Simulation summary

* Cs2HgSe2 (Pbam): r²SCAN+rVV10 mean atoms-in-molecules (AIM) charge on Cs 0.78 e, mean atoms-in-molecules (AIM) charge on Hg 0.18 e, mean atoms-in-molecules (AIM) charge on Se -0.87 e
* Rb3UF7 (Cm): r²SCAN+U shifted to the HSE06 gap static refractive index n(0) 1.44, electronic dielectric constant 2.06, index of refraction n for 589 nm light 1.45, long-wavelength birefringence 0.007, Δn(589 nm) 0.008, V-number 77 [lab value: Rb3UF7 (phase not stated): refractive index = 1.438]
* tantalum oxyphosphate (P4/n): r²SCAN shifted to the HSE06 gap static refractive index n(0) 1.88, electronic dielectric constant 3.54, index of refraction n for 589 nm light 1.91, long-wavelength birefringence 0.108, Δn(589 nm) 0.117, V-number 39
* LaFe2Al10 (Cmcm): r2SCAN meta-GGA maximum spin moment within an atomic sphere 1.30 μ_B, average spin splitting in the highest 1 eV of occupied states 0.040 eV, splitting between spin-up and spin-down bands averaged over the bottom 1 eV of empty states 0.046 eV, largest transport spin polarization 18 %, energy difference E_non-AM − EAM between the most stable non-altermagnetic and altermagnetic orders -18 meV per magnetic atom
* Sc3In3ZrSe8 (R-3m): r²SCAN+rVV10 nearest-neighbour Sc–Se distance 2.70 Å, nearest-neighbour Zr–Se distance 2.71 Å, nearest-neighbour In–Se distance 3.16 Å
* MnGeO (Pmn21): r2SCAN meta-GGA mean atoms-in-molecules (AIM) charge on Mn 1.19 e, mean atoms-in-molecules (AIM) charge on Ge 0.13 e, mean atoms-in-molecules (AIM) charge on O -1.32 e
* C12H14Cu3N16O6 (P-1): r²SCAN+rVV10 shifted to the HSE06 gap static refractive index n(0) 1.82, electronic dielectric constant 3.33, index of refraction n for 589 nm light 1.89, long-wavelength birefringence 0.520, Δn(589 nm) 0.589, direct absorption onset at α = 1 μm⁻¹ 3.10 eV
* AlAsTe (Pca21): r²SCAN + SOC hole-band spin splitting 17 meV, k-linear spin-splitting coefficient of the valence band 0.41 eV Å, conduction-band spin splitting 9 meV
* LuCuIn (P-62m): r2SCAN meta-GGA elastic modulus c11 157 GPa, elastic modulus c12 41.8 GPa, elastic modulus c13 78.3 GPa, elastic modulus c33 102 GPa, elastic modulus c44 77.4 GPa
* Ti4MnRh (P4/mmm): r2SCAN meta-GGA ħω_p (intraband, unscreened) 3.58 eV, minimum unscreened plasma energy over polarizations 1.43 eV, ħω of the lowest plasmon 9.78 eV, fraction of incident sunlight absorbed by an opaque specimen 40 %, visible light transmittance of a 10 nm film 19 %, energy width ΔE of the hyperbolic window 0.00 eV
* lutetium oxyselenide (P-3m1): r2SCAN meta-GGA Lu 5d PDOS per atom integrated over occupied states 1.3, band center ε_5d − E_VBM of occupied Lu states -3.77 eV, Lu 4f PDOS per atom integrated over occupied states 14, band center ε_4f − E_VBM of occupied Lu states -3.75 eV, O 2p PDOS per atom integrated over occupied states 4.9, band center ε_2p − E_VBM of occupied O states -3.90 eV
* Zr8FeIr3 (C222): r2SCAN meta-GGA nearest-neighbour Zr–Fe distance 2.75 Å, nearest-neighbour Zr–Ir distance 2.77 Å
* Rb2NaCrF6 (Fm-3m): HSE06 hybrid DFT calculated VBM–CBM gap 5.84 eV
* C4H6CuN6Na2O4 (P2/c): r²SCAN+rVV10 volume 10.6 Å3/atom [lab value: volume = 11.10 Å³/atom (150 K, diffraction)]
* C8H12ClN3O3S (P21): r²SCAN+rVV10 calculated VBM–CBM gap 3.08 eV
* LaNi4Zn (P-6m2): r2SCAN meta-GGA energy width ΔE of the hyperbolic window 0.00 eV, avg. Im ε_inter for λ from 800 to 2500 nm 47